Computed values

ordered Hg0.25Zn0.75Te in P3m1 by PBEsol (remark: doubtful: it includes the strain energy of another functional's geometry) → ΔEf -0.30 eV per atom
Pt3TeSSe4, two-dimensional crystal, uniaxial strain of +1.6% parallel to the shortest primitive vector by PBE → strain energy Es 1.928 meV per atom, in-plane uniaxial stress (+ tensile, − compressive) 1.038 N/m
orthorhombic AgCsCl2 by PET-OMat-S (machine-learned potential) → cell volume per atom 31.5 Å³/atom [measured: volume = 29.84 Å³/atom (diffraction)]
RbO4Cl in Cmcm by MACE-MPA-0 (machine-learned potential) → minimum optical phonon frequency ω_min at the Γ point (imaginary modes negative) -31.00 cm⁻¹
β-cobalt monoaluminide by LDA → ΔEf -0.68 eV per atom [measured: formation enthalpy = -26.4 kcal/mol (CsCl type)]
PbSi5N8 in R-3m by mBJ (remark: doubtful) → directionally averaged hole effective mass (harmonic mean) 1.043 m_e
YSc2N3 in P4/mmm by PET-MAD-S 1.6 (machine-learned potential) → Hill shear modulus 142.8 GPa, Young's modulus E in the Hill approximation 333.8 GPa, C11 354.9 GPa, C12 75.47 GPa, C13 72.67 GPa, C33 361.5 GPa
RuMnV2 in P4/mmm by PBEsol → ΔEf -0.30 eV per atom
B6N5P in R32 by rev-vdW-DF2 → ΔEf -0.88 eV per atom
disilicon dinitride oxide in Cmc2_1 by CHGNet 0.3.0 (machine-learned potential) → cell volume per atom 12.2 Å³/atom [measured: volume = 11.81 Å³/atom (diffraction)]
Mo3Ti3Si5 in Cm by PET-OMAD-S (machine-learned potential) → Hill shear modulus 66.51 GPa, Young's modulus E in the Hill approximation 175.3 GPa, polycrystalline Poisson's ratio ν (Hill average) 0.318, aggregate compressional wave velocity VP 6.546 km/s, vt (polycrystal) 3.383 km/s, Debye temperature derived from elastic moduli 458.7 K
ordered Cd0.5Hg0.5S0.5Se0.5 in R3m, under 4 GPa pressure by PET-MAD-S 1.6 (machine-learned potential) (remark: without LO-TO splitting) → top zone-centre optical mode 268 cm⁻¹